When tetragonal gallium sesquiselenide (I4_1md, no. 109) is calculated with r²SCAN+D3(BJ)-ATM, the mean electronic relative permittivity is 5.471, the long-wavelength refractive index (mean over directions) is 2.339 and the birefringence (extraordinary less ordinary index) is -0.069. Measurements on Ga2Se3 (F-43m) find a refractive index of 2.7 (Wemple-DiDomenico fit to the index from reflectance below the gap). Measurements on Ga2Se3 (phase not stated) find an electronic permittivity of 8.9.
When tetragonal Cs2Na2OI2 (I4/mmm, no. 139) is calculated with r²SCAN+D3(BJ), the mean electronic relative permittivity is 3.187, the long-wavelength refractive index (mean over directions) is 1.785 and the birefringence (extraordinary less ordinary index) is 0.075.
We ran r²SCAN+D3(BJ) on AgH3NI (P21/m) and found that its mean electronic relative permittivity is 3.784 and its long-wavelength refractive index (mean over directions) is 1.945.
When monoclinic MgZn4Se3Te2 (Cm, no. 8) (+1% equibiaxial strain in (001)) is calculated with DFT (PBEsol) (remark: doubtful), the mean electronic relative permittivity is 7.497 and the long-wavelength refractive index (mean over directions) is 2.738.
We ran r²SCAN+D3(BJ)-ATM on BaAgAuF6 (C2) (remark: doubtful) and found that its mean electronic relative permittivity is 4.259 and its long-wavelength refractive index (mean over directions) is 2.064.
We ran DFT (r2SCAN) on cubic silver tantalate and found that its mean electronic relative permittivity is 5.783, its long-wavelength refractive index (mean over directions) is 2.405 and its birefringence (extraordinary less ordinary index) is 0.000.
We ran DFT (PBEsol) on tetragonal K2AgSbO4 (I-4, no. 82) (+2% equibiaxial strain in (001)) (remark: doubtful) and found that its mean electronic relative permittivity is 3.895 and its long-wavelength refractive index (mean over directions) is 1.974.
When tetragonal Zn2GeSiAs4 (I-4, no. 82) is calculated with DFT (PBEsol) (remark: doubtful), the mean electronic relative permittivity is 14.75, the mean lattice thermal conductivity at 300 K is 16.88 W/(m K), the lattice thermal conductivity across the c axis at 300 K is 17.14 W/(m K), the lattice thermal conductivity along the c axis at 300 K is 16.36 W/(m K), the mean lattice thermal conductivity at 300 K with a single isotope of each element is 17.40 W/(m K) and the long-wavelength refractive index (mean over directions) is 3.841.
We ran DFT (r2SCAN) on monoclinic Mg2Si2P3Sb (C2, no. 5) (lattice parameters set to Mg2Si2P3As values) (remark: doubtful) and found that its mean electronic relative permittivity is 8.779 and its long-wavelength refractive index (mean over directions) is 2.963.
When triclinic RbLi2InBrCl5 (P1, no. 1) is calculated with DFT (PBEsol), the mean electronic relative permittivity is 2.756 and the long-wavelength refractive index (mean over directions) is 1.660.
We ran DFT (LDA) on trigonal LaYCN2O2 (P3m1, no. 156) and found that its mean electronic relative permittivity is 4.218, its long-wavelength refractive index (mean over directions) is 2.054 and its birefringence (extraordinary less ordinary index) is 0.318.
We ran DFT (PBEsol) on trigonal Cs3NaMo2O8 (P-3m1, no. 164) and found that its mean electronic relative permittivity is 2.935, its long-wavelength refractive index (mean over directions) is 1.713 and its birefringence (extraordinary less ordinary index) is 0.039.
When monoclinic Rb2PdCdHgCl8 (Cm, no. 8) is calculated with r²SCAN+D3(BJ)-ATM, the mean electronic relative permittivity is 3.326 and the long-wavelength refractive index (mean over directions) is 1.824.
When tetragonal Sr4Sb2O (I4mm, no. 107) (+2.4% equibiaxial strain in (001)) is calculated with r²SCAN+D3(BJ)-ATM, the mean electronic relative permittivity is 7.136 and the long-wavelength refractive index (mean over directions) is 2.671.
We ran AK13 on cubic monocalcium silicate perovskite (Pm-3m, no. 221) (under uniaxial strain of +2% in the [001] direction, other dimensions fixed) and found that its mean electronic relative permittivity is 3.491, its long-wavelength refractive index (mean over directions) is 1.868 and its birefringence (extraordinary less ordinary index) is 0.008. Experiment gives unstrained CaSiO3 (amorphous) a refractive index of 1.6295 (at 589 nm, glass). Experiment gives unstrained CaSiO3 (wollastonite, P-1) a size of the birefringence of 0.014 (at 589 nm, gamma minus alpha).
We ran DFT (PBEsol) on tetragonal Sr4SnTe5 (I4/mmm, no. 139) (uniaxially strained by -1.5% along [001]) (remark: doubtful) and found that its mean electronic relative permittivity is 10.68 and its long-wavelength refractive index (mean over directions) is 3.267.